With GW (G₀W₀@PBE), we obtain for LiZnP [F-43m] (+1% uniaxial strain along [001]) a calculated band gap of 1.7 eV. As measured, unstrained LiZnP (half-Heusler, F-43m) has a band gap of 2.04 eV.

With r²SCAN, we obtain for Si2GeO6 [C222] (-1% biaxial strain in the (010) plane) a calculated band gap of 5.4 eV.

With HSE, we obtain for PbSrAsI [Pmm2] (at 1 GPa) a calculated band gap of 0.7 eV.

With HSE06@PBE, we obtain for ordered Al₀.₁₂₅In₀.₁₂₅Ga₀.₇₅P₀.₂₅As₀.₇₅ [Cm] a calculated band gap of 1.5 eV.

With LAK, we obtain for Co₃LaSi₂ [P6/mmm] a calculated band gap of 0.0 eV.

Calculations on VAlO₄ [I4₁/a] with HSE yield a calculated band gap of 3.4 eV.

With PBE0, we obtain for GaAlAsBi [I212121] (+1% biaxial strain in the (001) plane) (remark: doubtful: the gap is so narrow that the bands may be crossed or inverted) a calculated band gap of 0.1 eV.

Calculations on AlLuO₃ [P6₃/mmc] with PBEsol+D3(BJ) yield a calculated band gap of 3.4 eV.

Calculations on Ir₂W₃Ti₃ [Pmm2] (biaxial ε∥ = -2.4%, (001) plane) with GGA-PBEsol yield a calculated band gap of 0.0 eV.

With r²SCAN, we obtain for Ag2CuIn [P4/mmm] (at 16 GPa) a calculated band gap of 0.0 eV.

With GGA-PBE, we obtain for TiGeSi₂N₄O₂ [P1] a calculated band gap of 2.6 eV.

Calculations on MoSSe [P6̄m2] (+5.4% shear deformation between [11̄00] and [112̄0]) with HSE06@PBE yield a calculated band gap of 1.2 eV. Measurements on MoSSe (Janus 1H monolayer, P3m1) find an optical gap of 1.75 eV (monolayer, 77 K, photoluminescence).

Calculations on ReVS₂Te₂ [Pm] (keeping the MoReS₂Te₂ lattice) with GGA-PBE yield a calculated band gap of 0.0 eV.

With HSE06@PBE, we obtain for h-MgO [P6₃/mmc] (biaxial ε∥ = -0.8%, (112̄0) plane) a calculated band gap of 4.9 eV. In experiments on unstrained MgO (rock-salt, Fm-3m), the band gap is 7.8 eV (approximate).

Calculations on InHF₂ [P4/mmm] (biaxial ε∥ = -1.5%, (001) plane) with HSE06@PBE yield a calculated band gap of 2.4 eV.

Calculations on MoW₂Zr [P2/m] (+3% shear deformation between [001] and [010]) with SCAN yield a calculated band gap of 0.0 eV.

With WC, we obtain for BiLi₃ [P6₃/mmc] (under uniaxial strain of +1.6% in the [112̄0] direction) a calculated band gap of 0.3 eV. Measurements on unstrained BiLi3 (Fm-3m) find a band gap of 0.7 eV (thermal gap).

With SCAN, we obtain for cubic perovskite NbSrO₃ [Pm3̄m] (+2.4% (001) biaxial strain, out-of-plane dimension fixed) a calculated band gap of 0.0 eV.

With HSE06@PBE, we obtain for α-Al2O3 [R-3c] a calculated band gap of 8.0 eV. When it is measured, the band gap is 8.8 eV (α (sapphire)).

Calculations on cubic NbRbO₃ with r²SCAN yield a calculated band gap of 1.8 eV.

With optB86b-vdW, we obtain for hexagonal-diamond Ge a calculated band gap of 0.0 eV.

With GLLB-SC, we obtain for InPS₄ [I4̄] (under uniaxial strain of +1% in the [100] direction) a calculated band gap of 4.0 eV. Experiment gives unstrained InPS4 (I-4) a band gap of 3.44 eV.

With GFN1-xTB (tight binding), we obtain for Ge9Si [R3m] (+2.4% biaxial strain in the (0001) plane, other dimensions held) (remark: doubtful: so small a gap may close between the k-points) a calculated band gap of 0.0 eV.

With HSE06@PBE, we obtain for Pb2HfSnO6 [I4mm] a calculated band gap of 3.5 eV.